Ag₃TeSe₃Br (R3m, #160), bismuth on the selenium site (BiSe), 1 in every 12 substituted
functional: HSE06
calculated widest gap near the Fermi level: 1.175 eV
calculated gap between filled and empty levels: 1.175 eV
net spin moment of the cell: 1 μB
largest spin moment on one atom: 0.371 μB

MgCd2Se3 (Cm), neutral Se vacancy (site 6 of 6), 24-atom cell
functional: HSE06
calculated widest gap near the Fermi level: 1.834 eV
calculated gap between filled and empty levels: 1.834 eV

orthorhombic barium titanium oxide
functional: DD-RSH-CAM
calculated widest gap near the Fermi level: 4.706 eV
calculated gap between filled and empty levels: 4.706 eV
measured: BaTiO3 (tetragonal perovskite): band gap 3.2 eV (approximate value)

Cs₄HBr₃ (Cmmm, #65), tellurium on the bromine site (TeBr) (site 1 of 2), dopant: Te, 8.33%
functional: PBEsol
calculated widest gap near the Fermi level: 2.975 eV
calculated gap between filled and empty levels: 0.000 eV

calcium monoaluminate (P2₁/m, #11)
functional: CAM-B3LYP
calculated widest gap near the Fermi level: 10.22 eV
calculated gap between filled and empty levels: 10.22 eV

titanium tin platinum sulfide (Ti₂SnPtS₈) (P3m1, #156)
functional: HSE06
calculated widest gap near the Fermi level: 0.895 eV
calculated gap between filled and empty levels: 0.895 eV

Mg2Hg3Zn2Te7 (P1)
functional: r2SCAN
calculated widest gap near the Fermi level: 0.881 eV
calculated gap between filled and empty levels: 0.881 eV

CdZn3Se4 (P-4m2), Sb substituting for Se (next to 4 Zn), 1 in 16
functional: HSE06
remark: doubtful: differences from other cells or methods may come from unequal k-meshes, smearings or other settings
calculated widest gap near the Fermi level: 0.926 eV
measured: CdZn3Se4 (alloy, F-43m): band gap 2.46 eV (film, 15 K, photoluminescence)